LuNi4P2 (P42/mnm): theory against experiment

### Lattice constant c
| source | value | notes |
|---|---|---|
| expt. | 3.583 Å | powder X-ray diffraction |
| PBE | 3.58 Å | calculated |
| PBEsol | 3.545 Å | calculated |

### Band gap
| source | value | notes |
|---|---|---|
| expt. | 0 eV | a metal, no gap |
| LDA | 0.00 eV | calculated |
| SCAN | 0.00 eV | calculated |
| r2SCAN | 0.00 eV | calculated |
| PBEsol | 0.00 eV | calculated |
| PBE | 0.00 eV | calculated |

### Lattice constant a
| source | value | notes |
|---|---|---|
| expt. | 7.047 Å | powder X-ray diffraction |
| PBEsol | 6.941 Å | calculated |
| PBE | 7.024 Å | calculated |

### Debye temperature
| source | value | notes |
|---|---|---|
| expt. | 420.5 K | polycrystal, calorimetric, T^3 term of the heat capacity below 10 K |
| expt. | 420 K | from the low-temperature heat capacity, on a polycrystal |
| r2SCAN | 439 K | calculated |